DFT results

1. hexagonal Hf6BeGe2 (P-62m), pH: 7: a Pourbaix diagram (r2SCAN, with tabulated energies of ions and oxides) energy above the Pourbaix hull at pH = 7 and E = 1.23 V 8.92 eV atom⁻¹, dissolved plus gaseous atom fraction on an O- and H-free basis (pH = 7, E = 1.23 V) 0.00 %, volume of oxygen-bearing solid decomposition products relative to the original volume at 1.23 V and pH 7 1.6